{"formula": "intermetallic MgScIrSn", "sg": "F4̄3m, cubic", "xc": "PET-OMat-S (machine-learned potential)", "E_f [eV/atom]": -0.54}
{"formula": "ordered Ba₀.₅Ca₀.₅Si₂", "sg": "I4̄m2, tetragonal", "xc": "DFT (r2SCAN)", "ρλ product along [001] [10⁻¹⁶ Ω m²]": 39.82}
{"formula": "BaSrCrTaO₆", "sg": "F4̄3m, cubic", "case": "at 4 GPa", "xc": "DFT (PBEsol)", "remark": "not the ground state", "maximum local spin moment [μ_B]": 2.366}
{"formula": "Eu₂Au₄ZnGaIn₂", "sg": "C222, orthorhombic", "xc": "DFT (r2SCAN)", "E_f [eV/atom]": -0.60}
{"formula": "Ta4GeSn3", "sg": "Cm", "xc": "DFT (r2SCAN)", "density [g/cm3]": 12.44, "average nearest-neighbor distance ⟨dNN⟩ [Å]": 2.796, "a-axis length [Å]": 9.878, "unit cell dimension b [Å]": 5.895, "c lattice constant [Å]": 5.307, "lattice parameter β (conventional cell) [°]": 95.16}
{"formula": "GeAsSe", "sg": "Pnna, orthorhombic", "case": "biaxially strained by -1.5% in the (001) plane", "xc": "r2SCAN+D3(BJ)", "a-axis length [Å]": 5.005, "unit cell dimension b [Å]": 10.03, "c lattice constant [Å]": 12.07, "density [g/cm3]": 4.966, "average nearest-neighbor distance ⟨dNN⟩ [Å]": 2.379, "shortest Se–neighbor distance in the first coordination shell [Å]": 2.346, "measured": "GeAsSe (Pnna): a = 5.062, b = 10.117, c = 11.687 Å (diffraction, on the paper's own axes); unstrained GeAsSe (Pnna): density 5.03 g/cm³ (X-ray density, X-ray diffraction)"}
{"formula": "GeSi₂", "sg": "I4̄m2, tetragonal", "case": "biaxially strained by -1% in the (001) plane", "xc": "PET-MAD-S 1.6 (machine-learned potential)", "strain energy [meV atom⁻¹]": 1.846, "half-trace of the in-plane stress tensor (compression negative) [GPa]": -1.434}
{"formula": "YAl3N4", "sg": "I-42m", "xc": "DFT (PBEsol)", "static dielectric constant κ": 10.9}
{"formula": "Cd3Hg2Zn3S8", "sg": "P3m1", "case": "at 4.5 GPa", "xc": "DFT (PBEsol)", "atomic volume [Å^3/atom]": 21.4}
{"formula": "CaSO₄", "sg": "I4₁/amd, tetragonal", "xc": "hybrid DFT (HSE06)", "computed electronic band gap [eV]": 8.07}
{"formula": "cadmium silver vanadium sulfide (CdAg₂VS₄)", "sg": "I4̄, tetragonal", "xc": "hybrid DFT (HSE06)", "E_f [eV/atom]": -0.62}
{"formula": "strontium indium niobium oxide (Sr₂InNbO₆)", "sg": "Fm3̄m, cubic", "xc": "optB88-vdW", "E_f [eV/atom]": -2.92}
{"formula": "Mg₇S₂Se₃Te₂", "sg": "R3m, rhombohedral", "case": "biaxially strained by +1% in the (0001) plane", "xc": "DFT (r2SCAN)", "atomic volume [Å^3/atom]": 27.5}
{"formula": "cubic perovskite SrFeO3", "sg": "Pm-3m", "xc": "r2SCAN+rVV10", "net magnetic moment μ [μB per atom]": 0.76, "measured": "saturation moment per atom 0.7 μB (in a saturating field, 4 K, pulsed-field magnetization along [111])"}
{"formula": "RhGaS", "sg": "Pmn21", "case": "-1% uniaxial strain along [010]", "xc": "PET-MAD-S 1.6 (machine-learned potential)", "lowest Γ-point phonon frequency excluding acoustic modes (imaginary reported as negative) [1/cm]": 89.26}
{"formula": "YHfPt4Ga2", "sg": "P-6m2", "xc": "PET-OMat-S (machine-learned potential)", "bulk elastic modulus [GPa]": 147}